DFT results

Crystal  Space group  Case  Method  Volume per atom [Å³/atom]  lab value
Ba$_2$O$_2$Te  C2/m, monoclinic  -  HISS  26  -
Bi$_5$O$_{12}$SbW  P1, triclinic  (010)-plane biaxial strain: +1.5%  r2SCAN  16  -
GaPO4  C2221  -  r2SCAN+rVV10  13  volume 13.89 Å³/atom (diffraction)
Pt$_2$S$_8$Se$_2$Sn$_3$  P3m1, trigonal  uniaxially strained by -1.5% along [11$\bar{2}$0]  optB86b-vdW  22  -